Compound	Symmetry	Case	Method	Remark	Result	experiment
Sc2Se2S	R3m	-	rev-vdW-DF2	-	bulk modulus 37 GPa	-
SnBrI	Pnma	-	HSE06	-	calculated band gap 2.99 eV	-
chalcopyrite magnesium germanium arsenide	-	under an applied pressure of 0.5 GPa	PET-OMAD-S (machine-learned potential)	-	elastic constant C44 32.82 GPa; Poisson's ratio (Hill average) 0.312; longitudinal speed of sound in a polycrystal 4.626 km/s; transverse speed of sound in a polycrystal 2.417 km/s; elastic Debye temperature 277.5 K	-
KScHfTiO6	F-43m	-	r2SCAN	-	formation energy -2.98 eV per atom	-
RhPdNi2Sn2	P4mm	-	PBEsol	-	volume 15.3 Å³ per atom	-
C12H12Br4CuN2	P-1	+0.8% biaxial strain parallel to (100)	r²SCAN+rVV10	-	volume 12.0 Å³ per atom	unstrained C12H12Br4CuN2 (P-1): volume = 12.62 Å³/atom (120 K, diffraction)
CoNi2Cu2Al5	P4mm	-	PET-OMat-S (machine-learned potential)	-	formation energy -0.46 eV per atom	-
ZnSn4Se5	R-3m	-	PET-OMat-S (machine-learned potential)	without LO-TO splitting	highest zone-center phonon 159 cm⁻¹	-
Cd3Hg2Zn3S8	P3m1	uniaxial strain ε = -1.5% along [0001]	r²SCANh	-	calculated band gap 1.63 eV	-
zirconium germanate	Cmmm	-	PBEsol	-	calculated band gap 1.34 eV	-
Ba3Zn2Pb2Ge2	Cm	-	r2SCAN	-	density of states within about 0.2 eV of the Fermi level 0.203 states/eV per atom	-
Ga4B3N7	R3m	-	r2SCAN	-	elastic Debye temperature 662.6 K	-
C5H8F4N2O	C2/c	-0.75% biaxial strain parallel to (001)	DD-r²SCANH	-	calculated smallest direct gap 9.372 eV	-
TiRh4Al5	P4/mmm	-	PBEsol	-	density of states within about 0.2 eV of the Fermi level 0.340 states/eV per atom	-
TiSeHBr	R3m	-	rev-vdW-DF2	-	calculated band gap 1.04 eV	-
In8AsP3Sb4	C2	-	r2SCAN	-	density 5.361 g/cm³; mean distance to the nearest neighbour 2.642 Å; lattice constant a 8.853 Å; lattice constant b 12.43 Å; lattice constant c 8.858 Å; β of the conventional cell 90.00 °	-